formula & symmetry & system & functional & volume [Å³/atom] & observed \\
\hline
AgNO2 & Imm2 & - & r2SCAN+D3(BJ) & 12.9 & volume = 14.10 Å³/atom (diffraction) \\
PdCo$_3$ & Cmmm, orthorhombic & - & DFT-PBEsol & 11.6 & - \\
TiTaSi$_4$ & F222, orthorhombic & - & DFT (LDA) & 13.9 & - \\
Ga$_4$AlN$_5$ & Cm, monoclinic & - & PET-OMat-S+D3(BJ) (machine-learned potential) & 11.3 & - \\
half-Heusler HfNiSi & - & - & DFT-PBE & 16.2 & - \\
Ba$_2$LaAu$_3$O$_7$ & Pmmm, orthorhombic & - & DFT-PBEsol & 16.0 & - \\
WO$_3$ & Pm$\bar{3}$m, cubic & +2% uniaxial strain along [001] & rev-vdW-DF2 & 14.0 & unstrained WO3 (P21/c): volume = 13.24 Å³/atom (diffraction) \\
Ru$_{11}$Ni & Pmm2, orthorhombic & - & GFN1-xTB (tight binding) & 14.0 & - \\
Si4Ge3C & P-43m & +1% biaxial strain in the (111) plane & GFN1-xTB (tight binding) & 19.7 & - \\
SiGe & P$\bar{6}$m2, hexagonal & -1.5% biaxial strain in the (10-10) plane & GFN1-xTB (tight binding) & 22.7 & - \\
B1 SiC & - & +2% biaxial strain in the (001) plane & DFT-PBEsol & 8.4 & unstrained SiC (24-layer polytype, R3m): volume = 10.37 Å³/atom (diffraction) \\
B1 AlP & - & - & MACE-MPA-0 (machine-learned potential) & 16.2 & - \\
In$_2$GaSb$_3$ & P3m1, trigonal & - & DFT-r2SCAN & 33.1 & - \\
Hg$_2$CoNb$_2$O$_8$ & C2/c, monoclinic & - & PBE+U & 13.2 & - \\
Sc$_3$SnB & Pm$\bar{3}$m, cubic & at 6 GPa & MS2 & 18.9 & Sc3SnB (Pm-3m) at ambient pressure: volume = 19.10 Å³/atom (diffraction) \\
ferroelectric CsH$_2$PO$_4$ & - & -2.4% biaxial strain in the (001) plane & DFT-r2SCAN & 14.2 & unstrained CsH2PO4 (P21): volume = 14.64 Å³/atom (diffraction) \\